When Cu2HgPbS4 (copper mercury lead sulfide) (space group I-42m, No. 121) ((001) in-plane biaxial strain of +2%) is calculated with WC, the volume is 22 Å3/atom.

When Ti3C2N (space group P-3m1, No. 164) is calculated with GGA-PBEsol, the volume is 10 Å3/atom.

When ZnCrF6 (space group R-3) (+1.2% uniaxial strain along [0001]) is calculated with HSE06, the volume is 13 Å3/atom.

When InGaAlSb2As (space group Cc) is calculated with MACE-MPA-0 (machine-learned potential), the volume is 29 Å3/atom.

When ScInS2 (scandium indium sulfide) (space group R3m, No. 160) ((0001) in-plane biaxial strain of -3.6%) is calculated with GGA-PBEsol, the volume is 20 Å3/atom.

When AlBAsSb (space group R3m, No. 160) is calculated with SevenNet-0 (machine-learned potential) (remark: doubtful: it relaxed to a cell whose proportions differ from the given one's by over 8%), the volume is 20 Å3/atom.

We ran GGA-PBEsol on Ca3La2 (space group R-3m) (at 2 GPa) and found that its volume is 35 Å3/atom.

We ran HSE06 on KClF2 (space group C2/m, No. 12) (remark: doubtful: it relaxed to a cell whose proportions differ from the given one's by over 8%) and found that its volume is 23 Å3/atom.

When intermetallic BaZnGa2Al (space group I-4m2, No. 119) is calculated with SevenNet-0 (machine-learned potential), the volume is 23 Å3/atom.

When YNiB2 (yttrium nickel boride) (space group Amm2, No. 38) (uniaxially strained by +0.75% along [100]) is calculated with SCAN+rVV10, the volume is 14 Å3/atom.

When NbFeNiSi2 (niobium iron nickel silicide) (space group I-4m2, No. 119) is calculated with optPBE-vdW, the volume is 13 Å3/atom.

We ran HSE06 on AgNi2AlO4 (silver nickel aluminum oxide) (space group I-42m, No. 121) ((110) in-plane biaxial strain of -1.2%) and found that its volume is 12 Å3/atom.

We ran GGA-PBEsol on MgTi2O4 (space group Cmcm) and found that its volume is 10 Å3/atom.

When SrHfO3 (space group Cmcm) (+1.5% biaxial strain in the (001) plane) is calculated with MACE-MPA-0+D3(BJ) (machine-learned potential), the volume is 14 Å3/atom.

In the lab, unstrained Cs2MgH4 (Pnma) shows a volume of 23.59 Å³/atom (diffraction). When Cs2MgH4 (space group I4/mmm) (+2.4% biaxial strain in the (100) plane) is calculated with r²SCAN, the volume is 20 Å3/atom.

When ordered Hf0.5Ti1.5Zn (space group P-3m1, No. 164) is calculated with r²SCAN (remark: doubtful), the volume is 17 Å3/atom.

We ran LDA on intermetallic SrYAl3Ga (space group R3m, No. 160) and found that its volume is 20 Å3/atom.

We ran MACE-MPA-0 (machine-learned potential) on intermetallic Ta2Al (space group I4/mmm, No. 139) and found that its volume is 17 Å3/atom.

We ran TM on Ta2NbAsN2 (space group Amm2) and found that its volume is 13 Å3/atom.

When ordered Mg0.75Zn1.25Ge (space group P-43m, No. 215) is calculated with WC, the volume is 19 Å3/atom.

We ran r2SCAN+rVV10 on LuSi2NbO8 (space group I-4) and found that its volume is 10 Å3/atom.

We ran r²SCAN on LaOsSi3 (lanthanum osmium silicide) (space group I4mm, No. 107) ((001) in-plane biaxial strain of -3%) and found that its volume is 18 Å3/atom.

We ran HSE06 on ilmenite-type MnNiO3 ((0001) in-plane biaxial strain of -3%) and found that its volume is 9 Å3/atom.

Experimentally, unstrained InP (F-43m) has a volume of 25.41 Å³/atom (diffraction). When ZB indium phosphide ((110) in-plane biaxial strain of -2.25%) is calculated with GGA-PBEsol, the volume is 25 Å3/atom.